Crystal  Symmetry  System  Theory  Average volume per atom [A^3/atom]  expt.
Cr3Zn9Tl  Fmm2, orthorhombic  -  DFT (PBE)  15.6  -
Ba2TiPbO6  Fm-3m, cubic  -  SCAN  14.3  -
ordered Mg0.5Zn0.5O  P3m1, trigonal  +1% biaxial strain parallel to (0001)  rigid-ion Morse (force field)  11.9  -
Hf2Zr2N3  R3m, rhombohedral  -0.8% biaxial strain parallel to (0001)  DFT (PBE)  13.5  -
ordered In0.75Ga0.25Te  I422, tetragonal  +2.25% biaxial strain parallel to (001)  PET-MAD-S 1.6 (machine-learned potential)  33.2  -
KCuVN2  P-4m2, tetragonal  uniaxial [110] strain of +1%  DFT (PBEsol)  15.1  -
CdHgSeTe  R3m, rhombohedral  -  DFT-LDA  30.1  -
Ga2Sb3P3As2  Imm2, orthorhombic  -  DFT (PBE)  26.1  -
MnFeNi2  Pmmm, orthorhombic  -0.75% biaxial strain parallel to (010)  MACE-MPA-0 (machine-learned potential)  11.5  -
Si  Ia-3  at 3 GPa  DFT (PBE)  17.8  Si (Ia-3) at ambient pressure: volume = 18.26 Å³/atom (diffraction)
Pb2HfTiO6  Fm-3m, cubic  +1% biaxial strain parallel to (001)  MACE-MPA-0 (machine-learned potential)  13.6  -
CdGeNAs  P3m1, trigonal  external pressure of 2 GPa  SevenNet-0 (machine-learned potential)  19.1  -
cubic perovskite CaTiO3  -  -  BLYP  12.0  CaTiO3 (Pnma): volume = 11.18 Å³/atom (298 K, diffraction)
WMoTe4  P-6m2  -  rev-vdW-DF2  25.6  -
HfTiSe4  R-3m  at 6 GPa  DFT (PBEsol)  18.7  -
ordered Zr0.5Ti0.5O2  P21/m, monoclinic  external pressure of 9 GPa  r2SCAN meta-GGA  10.4  -
TaWC2  C2/m, monoclinic  -2.25% biaxial strain parallel to (001)  DFT (PBEsol)  10.4  -
Zr3Cu2Zn  Fd-3m, cubic  external pressure of 6 GPa  PET-MAD-S 1.6 (machine-learned potential)  16.5  -
NbP  I41md, tetragonal  +1.5% biaxial strain parallel to (001)  DFT (PBE)  16.3  -
GeP2Se4  I-4m2, tetragonal  -  MACE-MPA-0 (machine-learned potential)  21.8  -
chalcopyrite CuInSe2  I-42d  -2% uniaxial strain along [001]  MACE-MPA-0+D3(BJ) (machine-learned potential)  24.3  unstrained CuInSe2 (I-42d): volume = 24.26 Å³/atom (diffraction)
beta-MoB  Cmcm  -  DFT (PBE)  10.4  MoB (I41/amd): volume = 10.23 Å³/atom (diffraction)
WMoAsP  Pmm2  -  DFT (PBE)  15.5  -
Zr2Ta2WRe  C2/m  -  DFT (PBE)  19.3  -